DFT results

Crystal, Symmetry, System, Functional, Remark, Result, observed
CsCl-type IrGa, Pm-3m, -, r2SCAN, -, volume 13.9 Å³ per atom, volume = 13.55 Å³/atom (diffraction)
zinc-blende GaN, F-43m, (110) surface, RPBE, "on (110), O nearest to Ga, H to N", "ΔE‡(H2O* dissociation, RPBE) 0.10 eV; transition-state energy ETS for dissociative adsorption of H2O with the RPBE functional -0.87 eV", -